Experimentally, Ag3CsSe2 (C2/m) has a volume of 26.02 Å³/atom (diffraction). According to r²SCAN+rVV10, Ag₃CsSe₂ (C2/m) has a V/N of 25.6 Å3/atom.
According to HSE06, Cs₄O₅Te (I4) has a V/N of 24.5 Å3/atom.
As measured, Pt2Y (Fd-3m) has a volume of 18.22 Å³/atom (diffraction). According to r2SCAN, C15 Pt₂Y has a V/N of 18.7 Å3/atom.
At the PBE level, AsLi₂Rh (F-43m) shows a V/N of 13.3 Å3/atom.